HSE06 hybrid DFT run on CuLi2Sb [Cmcm, No. 63] (remark: without scattering by electrons; metallic, and in good metals electrons carry most of the heat; the lattice part leaves out scattering by electrons, so may be too high) finished: a-axis lattice thermal conductivity at 300 K (BTE, HSE06) = 1.95 W/(m·K), κ_L along b at 300 K (BTE, HSE06) = 1.89 W/(m·K), HSE06 lattice thermal conductivity κ_lat in the c direction at 300 K from the phonon Boltzmann equation = 4.34 W/(m·K), average lattice thermal conductivity without isotope scattering at 300 K from the Boltzmann transport equation using HSE06 = 2.75 W/(m·K), lattice thermal conductivity along the most conductive direction at 300 K from the Boltzmann transport equation with HSE06 = 4.34 W/(m·K)
HSE06 hybrid DFT run on Sc4C3 [I-43d] finished: a-axis lattice thermal conductivity at 300 K (BTE, HSE06) = 11.79 W/(m·K), κ_L along b at 300 K (BTE, HSE06) = 11.79 W/(m·K), HSE06 lattice thermal conductivity κ_lat in the c direction at 300 K from the phonon Boltzmann equation = 11.79 W/(m·K), Λ_50 at 300 K (phonon BTE, HSE06) = 22.4 nm, average lattice thermal conductivity without isotope scattering at 300 K from the Boltzmann transport equation using HSE06 = 12.48 W/(m·K), τ_4ph⁻¹/τ_tot⁻¹ for heat-carrying phonons at T = 300 K (HSE06, Boltzmann equation) = 11.2 %
HSE06 hybrid DFT run on Sn3Ca2O8 [C2/m, No. 12] finished: a-axis lattice thermal conductivity at 300 K (BTE, HSE06) = 7.87 W/(m·K), κ_L along b at 300 K (BTE, HSE06) = 11.17 W/(m·K), HSE06 lattice thermal conductivity κ_lat in the c direction at 300 K from the phonon Boltzmann equation = 12.60 W/(m·K), Λ_50 at 300 K (phonon BTE, HSE06) = 65.2 nm, average lattice thermal conductivity without isotope scattering at 300 K from the Boltzmann transport equation using HSE06 = 10.42 W/(m·K), τ_4ph⁻¹/τ_tot⁻¹ for heat-carrying phonons at T = 300 K (HSE06, Boltzmann equation) = 3.1 %
HSE06 hybrid DFT run on Al2Fe3Si3 [P-1, No. 2] finished: a-axis lattice thermal conductivity at 300 K (BTE, HSE06) = 13.33 W/(m·K), κ_L along b at 300 K (BTE, HSE06) = 14.31 W/(m·K), HSE06 lattice thermal conductivity κ_lat in the c direction at 300 K from the phonon Boltzmann equation = 13.39 W/(m·K), Λ_50 at 300 K (phonon BTE, HSE06) = 56.6 nm, average lattice thermal conductivity without isotope scattering at 300 K from the Boltzmann transport equation using HSE06 = 13.99 W/(m·K), τ_4ph⁻¹/τ_tot⁻¹ for heat-carrying phonons at T = 300 K (HSE06, Boltzmann equation) = 3.0 %
HSE06 hybrid DFT run on Ga3InN4 [Cm, No. 8] finished: a-axis lattice thermal conductivity at 300 K (BTE, HSE06) = 74.72 W/(m·K), κ_L along b at 300 K (BTE, HSE06) = 99.38 W/(m·K), HSE06 lattice thermal conductivity κ_lat in the c direction at 300 K from the phonon Boltzmann equation = 81.04 W/(m·K), Λ_50 at 300 K (phonon BTE, HSE06) = 345.4 nm, average lattice thermal conductivity without isotope scattering at 300 K from the Boltzmann transport equation using HSE06 = 91.73 W/(m·K), τ_4ph⁻¹/τ_tot⁻¹ for heat-carrying phonons at T = 300 K (HSE06, Boltzmann equation) = 4.0 % [experiment: In0.25Ga0.75N (alloy, P63mc): thermal conductivity = 2.8 W/(m K) (film, 608 nm, 295 K, time-domain thermoreflectance)]
HSE06 hybrid DFT run on CuTbS2 [P21/c, No. 14] finished: a-axis lattice thermal conductivity at 300 K (BTE, HSE06) = 1.70 W/(m·K), κ_L along b at 300 K (BTE, HSE06) = 2.15 W/(m·K), HSE06 lattice thermal conductivity κ_lat in the c direction at 300 K from the phonon Boltzmann equation = 1.95 W/(m·K), Λ_50 at 300 K (phonon BTE, HSE06) = 35.9 nm, average lattice thermal conductivity without isotope scattering at 300 K from the Boltzmann transport equation using HSE06 = 1.94 W/(m·K), τ_4ph⁻¹/τ_tot⁻¹ for heat-carrying phonons at T = 300 K (HSE06, Boltzmann equation) = 16.0 %
HSE06 hybrid DFT run on Li5NbO5 [C2/m] finished: a-axis lattice thermal conductivity at 300 K (BTE, HSE06) = 2.30 W/(m·K), κ_L along b at 300 K (BTE, HSE06) = 5.41 W/(m·K), HSE06 lattice thermal conductivity κ_lat in the c direction at 300 K from the phonon Boltzmann equation = 2.50 W/(m·K), Λ_50 at 300 K (phonon BTE, HSE06) = 5.7 nm, average lattice thermal conductivity without isotope scattering at 300 K from the Boltzmann transport equation using HSE06 = 3.43 W/(m·K), τ_4ph⁻¹/τ_tot⁻¹ for heat-carrying phonons at T = 300 K (HSE06, Boltzmann equation) = 19.7 %
HSE06 hybrid DFT run on Y2O2S [Immm] finished: a-axis lattice thermal conductivity at 300 K (BTE, HSE06) = 12.51 W/(m·K), κ_L along b at 300 K (BTE, HSE06) = 14.43 W/(m·K), HSE06 lattice thermal conductivity κ_lat in the c direction at 300 K from the phonon Boltzmann equation = 5.88 W/(m·K), Λ_50 at 300 K (phonon BTE, HSE06) = 24.9 nm, average lattice thermal conductivity without isotope scattering at 300 K from the Boltzmann transport equation using HSE06 = 10.97 W/(m·K), τ_4ph⁻¹/τ_tot⁻¹ for heat-carrying phonons at T = 300 K (HSE06, Boltzmann equation) = 19.1 %
HSE06 hybrid DFT run on V3Ca5O13 [P63/m, No. 176] (remark: without scattering by spins) finished: a-axis lattice thermal conductivity at 300 K (BTE, HSE06) = 1.85 W/(m·K), κ_L along b at 300 K (BTE, HSE06) = 1.85 W/(m·K), HSE06 lattice thermal conductivity κ_lat in the c direction at 300 K from the phonon Boltzmann equation = 2.18 W/(m·K), average lattice thermal conductivity without isotope scattering at 300 K from the Boltzmann transport equation using HSE06 = 1.98 W/(m·K), lattice thermal conductivity along the most conductive direction at 300 K from the Boltzmann transport equation with HSE06 = 2.18 W/(m·K)
HSE06 hybrid DFT run on Bi4Ti3O12 [Pc] finished: a-axis lattice thermal conductivity at 300 K (BTE, HSE06) = 0.94 W/(m·K), κ_L along b at 300 K (BTE, HSE06) = 1.43 W/(m·K), HSE06 lattice thermal conductivity κ_lat in the c direction at 300 K from the phonon Boltzmann equation = 1.43 W/(m·K), Λ_50 at 300 K (phonon BTE, HSE06) = 1.5 nm, average lattice thermal conductivity without isotope scattering at 300 K from the Boltzmann transport equation using HSE06 = 1.26 W/(m·K), τ_4ph⁻¹/τ_tot⁻¹ for heat-carrying phonons at T = 300 K (HSE06, Boltzmann equation) = 20.5 %
HSE06 hybrid DFT run on CsRbGa2TaO9As [Pm, No. 6] finished: a-axis lattice thermal conductivity at 300 K (BTE, HSE06) = 0.75 W/(m·K), κ_L along b at 300 K (BTE, HSE06) = 0.98 W/(m·K), HSE06 lattice thermal conductivity κ_lat in the c direction at 300 K from the phonon Boltzmann equation = 0.75 W/(m·K), Λ_50 at 300 K (phonon BTE, HSE06) = 7.6 nm, average lattice thermal conductivity without isotope scattering at 300 K from the Boltzmann transport equation using HSE06 = 0.83 W/(m·K), τ_4ph⁻¹/τ_tot⁻¹ for heat-carrying phonons at T = 300 K (HSE06, Boltzmann equation) = 25.8 %
HSE06 hybrid DFT run on VMgO3 [Cmcm, No. 63] (remark: without scattering by spins) finished: a-axis lattice thermal conductivity at 300 K (BTE, HSE06) = 16.09 W/(m·K), κ_L along b at 300 K (BTE, HSE06) = 12.79 W/(m·K), HSE06 lattice thermal conductivity κ_lat in the c direction at 300 K from the phonon Boltzmann equation = 16.76 W/(m·K), average lattice thermal conductivity without isotope scattering at 300 K from the Boltzmann transport equation using HSE06 = 15.31 W/(m·K), lattice thermal conductivity along the most conductive direction at 300 K from the Boltzmann transport equation with HSE06 = 16.76 W/(m·K)
HSE06 hybrid DFT run on RbCrVO3F3 [P3] (remark: without scattering by spins) finished: a-axis lattice thermal conductivity at 300 K (BTE, HSE06) = 3.46 W/(m·K), κ_L along b at 300 K (BTE, HSE06) = 3.46 W/(m·K), HSE06 lattice thermal conductivity κ_lat in the c direction at 300 K from the phonon Boltzmann equation = 1.05 W/(m·K), average lattice thermal conductivity without isotope scattering at 300 K from the Boltzmann transport equation using HSE06 = 2.66 W/(m·K), lattice thermal conductivity along the most conductive direction at 300 K from the Boltzmann transport equation with HSE06 = 3.46 W/(m·K)
HSE06 hybrid DFT run on Sr3BaCs4As4O12 [P3, No. 143] finished: a-axis lattice thermal conductivity at 300 K (BTE, HSE06) = 1.04 W/(m·K), κ_L along b at 300 K (BTE, HSE06) = 1.04 W/(m·K), HSE06 lattice thermal conductivity κ_lat in the c direction at 300 K from the phonon Boltzmann equation = 0.43 W/(m·K), Λ_50 at 300 K (phonon BTE, HSE06) = 19.8 nm, average lattice thermal conductivity without isotope scattering at 300 K from the Boltzmann transport equation using HSE06 = 0.84 W/(m·K), τ_4ph⁻¹/τ_tot⁻¹ for heat-carrying phonons at T = 300 K (HSE06, Boltzmann equation) = 12.6 %
HSE06 hybrid DFT run on NaZnSb [P4/nmm] (remark: without scattering by electrons) finished: a-axis lattice thermal conductivity at 300 K (BTE, HSE06) = 2.14 W/(m·K), κ_L along b at 300 K (BTE, HSE06) = 2.14 W/(m·K), HSE06 lattice thermal conductivity κ_lat in the c direction at 300 K from the phonon Boltzmann equation = 0.91 W/(m·K), average lattice thermal conductivity without isotope scattering at 300 K from the Boltzmann transport equation using HSE06 = 1.73 W/(m·K), lattice thermal conductivity along the most conductive direction at 300 K from the Boltzmann transport equation with HSE06 = 2.14 W/(m·K) [experiment: thermal conductivity = 1.5 W/(m K) (polycrystal, 100% dense, 295 K, less the electrons' part, total less Wiedemann-Franz part)]
HSE06 hybrid DFT run on Mg4SiS6 [Cc, No. 9] finished: a-axis lattice thermal conductivity at 300 K (BTE, HSE06) = 1.53 W/(m·K), κ_L along b at 300 K (BTE, HSE06) = 1.24 W/(m·K), HSE06 lattice thermal conductivity κ_lat in the c direction at 300 K from the phonon Boltzmann equation = 1.33 W/(m·K), Λ_50 at 300 K (phonon BTE, HSE06) = 13.2 nm, average lattice thermal conductivity without isotope scattering at 300 K from the Boltzmann transport equation using HSE06 = 1.37 W/(m·K), τ_4ph⁻¹/τ_tot⁻¹ for heat-carrying phonons at T = 300 K (HSE06, Boltzmann equation) = 31.7 %
HSE06 hybrid DFT run on LaSeS [P21/c, No. 14] (remark: k-mesh untested) finished: a-axis lattice thermal conductivity at 300 K (BTE, HSE06) = 2.07 W/(m·K), κ_L along b at 300 K (BTE, HSE06) = 2.25 W/(m·K), HSE06 lattice thermal conductivity κ_lat in the c direction at 300 K from the phonon Boltzmann equation = 2.15 W/(m·K), average lattice thermal conductivity without isotope scattering at 300 K from the Boltzmann transport equation using HSE06 = 2.15 W/(m·K), lattice thermal conductivity along the most conductive direction at 300 K from the Boltzmann transport equation with HSE06 = 2.25 W/(m·K)
HSE06 hybrid DFT run on Sr6ZrO8 [Fm-3m] finished: a-axis lattice thermal conductivity at 300 K (BTE, HSE06) = 4.46 W/(m·K), κ_L along b at 300 K (BTE, HSE06) = 4.46 W/(m·K), HSE06 lattice thermal conductivity κ_lat in the c direction at 300 K from the phonon Boltzmann equation = 4.46 W/(m·K), Λ_50 at 300 K (phonon BTE, HSE06) = 40.1 nm, average lattice thermal conductivity without isotope scattering at 300 K from the Boltzmann transport equation using HSE06 = 4.47 W/(m·K), τ_4ph⁻¹/τ_tot⁻¹ for heat-carrying phonons at T = 300 K (HSE06, Boltzmann equation) = 6.5 %
HSE06 hybrid DFT run on TiSc2O5 [Cmc21, No. 36] finished: a-axis lattice thermal conductivity at 300 K (BTE, HSE06) = 9.94 W/(m·K), κ_L along b at 300 K (BTE, HSE06) = 8.00 W/(m·K), HSE06 lattice thermal conductivity κ_lat in the c direction at 300 K from the phonon Boltzmann equation = 9.61 W/(m·K), Λ_50 at 300 K (phonon BTE, HSE06) = 50.0 nm, average lattice thermal conductivity without isotope scattering at 300 K from the Boltzmann transport equation using HSE06 = 9.19 W/(m·K), τ_4ph⁻¹/τ_tot⁻¹ for heat-carrying phonons at T = 300 K (HSE06, Boltzmann equation) = 7.0 %
HSE06 hybrid DFT run on ScAlTeO6 [P321] finished: a-axis lattice thermal conductivity at 300 K (BTE, HSE06) = 10.07 W/(m·K), κ_L along b at 300 K (BTE, HSE06) = 10.07 W/(m·K), HSE06 lattice thermal conductivity κ_lat in the c direction at 300 K from the phonon Boltzmann equation = 10.79 W/(m·K), Λ_50 at 300 K (phonon BTE, HSE06) = 65.0 nm, average lattice thermal conductivity without isotope scattering at 300 K from the Boltzmann transport equation using HSE06 = 10.46 W/(m·K), τ_4ph⁻¹/τ_tot⁻¹ for heat-carrying phonons at T = 300 K (HSE06, Boltzmann equation) = 1.7 %
HSE06 hybrid DFT run on PtCo6TiHf6CaSb7As [R3m, No. 160] finished: a-axis lattice thermal conductivity at 300 K (BTE, HSE06) = 8.75 W/(m·K), κ_L along b at 300 K (BTE, HSE06) = 8.75 W/(m·K), HSE06 lattice thermal conductivity κ_lat in the c direction at 300 K from the phonon Boltzmann equation = 2.19 W/(m·K), Λ_50 at 300 K (phonon BTE, HSE06) = 48.4 nm, average lattice thermal conductivity without isotope scattering at 300 K from the Boltzmann transport equation using HSE06 = 6.61 W/(m·K), τ_4ph⁻¹/τ_tot⁻¹ for heat-carrying phonons at T = 300 K (HSE06, Boltzmann equation) = 2.5 %
HSE06 hybrid DFT run on Lu2BaO4 [Cmcm, No. 63] finished: a-axis lattice thermal conductivity at 300 K (BTE, HSE06) = 9.27 W/(m·K), κ_L along b at 300 K (BTE, HSE06) = 5.96 W/(m·K), HSE06 lattice thermal conductivity κ_lat in the c direction at 300 K from the phonon Boltzmann equation = 5.62 W/(m·K), Λ_50 at 300 K (phonon BTE, HSE06) = 24.8 nm, average lattice thermal conductivity without isotope scattering at 300 K from the Boltzmann transport equation using HSE06 = 6.96 W/(m·K), τ_4ph⁻¹/τ_tot⁻¹ for heat-carrying phonons at T = 300 K (HSE06, Boltzmann equation) = 7.0 %
HSE06 hybrid DFT run on Zn3CrN4 [Pmn21] finished: a-axis lattice thermal conductivity at 300 K (BTE, HSE06) = 26.19 W/(m·K), κ_L along b at 300 K (BTE, HSE06) = 25.16 W/(m·K), HSE06 lattice thermal conductivity κ_lat in the c direction at 300 K from the phonon Boltzmann equation = 28.50 W/(m·K), Λ_50 at 300 K (phonon BTE, HSE06) = 325.1 nm, average lattice thermal conductivity without isotope scattering at 300 K from the Boltzmann transport equation using HSE06 = 27.42 W/(m·K), τ_4ph⁻¹/τ_tot⁻¹ for heat-carrying phonons at T = 300 K (HSE06, Boltzmann equation) = 5.9 %
HSE06 hybrid DFT run on Ca2SnO4 (calcium orthostannate) [Pmc21, No. 26] finished: a-axis lattice thermal conductivity at 300 K (BTE, HSE06) = 7.24 W/(m·K), κ_L along b at 300 K (BTE, HSE06) = 2.36 W/(m·K), HSE06 lattice thermal conductivity κ_lat in the c direction at 300 K from the phonon Boltzmann equation = 3.16 W/(m·K), Λ_50 at 300 K (phonon BTE, HSE06) = 16.7 nm, average lattice thermal conductivity without isotope scattering at 300 K from the Boltzmann transport equation using HSE06 = 4.29 W/(m·K), τ_4ph⁻¹/τ_tot⁻¹ for heat-carrying phonons at T = 300 K (HSE06, Boltzmann equation) = 8.0 %